First-principles data

| Crystal | Space group | System | Theory | Remark | E_vac − E_CBM [eV] | experiment |
|---|---|---|---|---|---|---|
| S5 Se3 Sn4 | Pm | isolated sheet, thickness 1 layer | DFT (LDA) | doubtful | 5.53 | - |
| WSSe | P3m1 | sheet, 1 layer | PBE+D3(BJ) | doubtful | 3.95 | - |
| Al4 Ga1 P5(11-20) | R3m | 5.8 Å thick film | PBE+D4 | - | 5.29 | - |
| wurtzite BN(11-20) | - | 7.7 Å thick film | DFT-PBE | - | 2.66 | BN (cubic, F-43m): electron affinity -0.3 eV |
| hexagonal MoTe2 | - | isolated sheet, 2-layer slab | DFT-PBE | - | 3.85 | MoTe2 (P63/mmc): electron affinity 4.14 eV (film, 5.6 nm, UPS valence edge combined with the Tauc gap) |
| Ge1 N2 Zn1(11-20) | R3m | 9.7 Å thick film | DFT-PBE | - | 5.05 | - |
| Mg1 S1(10-10) | P63mc | 6.9 Å thick film | DFT (LDA) | - | 3.39 | - |
| In1 N4 Sc1 Y2(110) | P4mm | 11.9 Å thick film | DFT-PBEsol | - | 2.62 | - |
| Al1 O4 Sc1 Zn1(11-20) | R3m | 4.9 Å thick film | DFT-PBEsol | - | 3.41 | - |
| ZrTiO4 | P2/c | (001) surface, 5.2 Å film | vdW-DF-C09 | - | 3.08 | - |
| Cl6 Cs2 Ge1 | - | (111)-oriented slab, thickness ≈ 11 Å | DFT-PBEsol | - | 4.23 | - |
| LiBO2 | I-42d | (110) surface, 6.0 Å film | PBEsol+D3 | - | 0.70 | - |
| wurtzite AlAs(10-10) | P63mc | 3.4 Å thick film | hybrid DFT (HSE06) | - | 2.85 | AlAs (F-43m): electron affinity 3.5 eV (approximate value) |
| In2GaP3 | Imm2 | (010) surface, 6.1 Å film | WC | - | 4.39 | - |
| Cs2 O1(11-20) | R-3m | 10.7 Å thick film | DFT (r2SCAN) | - | 1.21 | Cs2 O1 (R-3m): electron affinity 0.6 eV (approximate) |
| Al4AsSb3 | Cm | (010) surface, 10.7 Å film | TPSS | - | 4.43 | - |
| Bi2 Se1 Te2 | R-3m | isolated sheet, 3-layer slab | r2SCAN+D3(BJ) | - | 4.57 | - |
| Si3C2Ge | C2 | (100) surface, 14.9 Å film | DFT-PBEsol | - | 4.98 | - |
| zincblende SiGe(110) | - | 5.9 Å layer with hydrogen surface passivation | DFT-PBEsol | - | 3.24 | - |
| HgTe | F-43m | (110) surface, 7.0 Å film | hybrid DFT (HSE06) | - | 4.08 | HgTe (F-43m): electron affinity 5.5 eV |
| La1 Nb1 O8 Si2(100) | I-4m2 | 6.9 Å thick film | optB88-vdW | - | 4.80 | - |
| GaAlAs2 | P3m1 | (11-20) surface, 10.0 Å film | HSE06@PBE | - | 3.74 | - |
| W2MoS5Se | Cm | sheet, 2 layers | PBE+D3(BJ) | doubtful | 3.72 | - |
| GaAlN2 | P3m1 | (11-20) surface, 9.4 Å film | HSE06@PBE | - | 3.08 | - |